We ran PBEsol on gamma-N4Si3 (under biaxial strain of +1.6% in the (110) plane, other dimensions fixed) (remark: doubtful) and found that its hole effective mass (harmonic mean over directions) is 0.770 m_0.
We ran WC on MoW (Cmmm) (remark: without LO-TO splitting) and found that its highest Γ-point phonon frequency is 254 cm^-1.
When beta-GaSe (P63/mmc) (+2% biaxial strain in the (0001) plane, other dimensions held) is calculated with GLLB-SC, the calculated band gap is 1.10 eV. As measured, unstrained GaSe (P63/mmc) has a band gap of 1.94 eV (photoconductivity onset).
When Mn (Fm-3m) is calculated with PET-OMat-S (machine-learned potential), the volume is 11.2 Å3/atom. As measured, Mn (I-43m) has a volume of 12.20 Å³/atom (diffraction).
When AsGaInP (P-4m2) is calculated with PET-MAD-S 1.6 (machine-learned potential), the lowest optical phonon frequency at Γ (imaginary shown as negative) is 51.81 cm^-1.
When AlGa2InO6 (R3) (R3 chemical order, 23% hetero-pairs) is calculated with LDA (remark: doubtful: it includes the strain energy of another functional's geometry), the configurational energy relative to the ordered R3 structure containing 54% unlike pairs is 3.974 meV/atom.
When IrPt3GeSi3 (R3) (at 4.5 GPa) is calculated with PET-MAD-S 1.6 (machine-learned potential), the volume is 14.5 Å3/atom.
When CMnO2Sr (Pmmm) is calculated with PBEsol, the magnetization M is 0.00 μB per atom.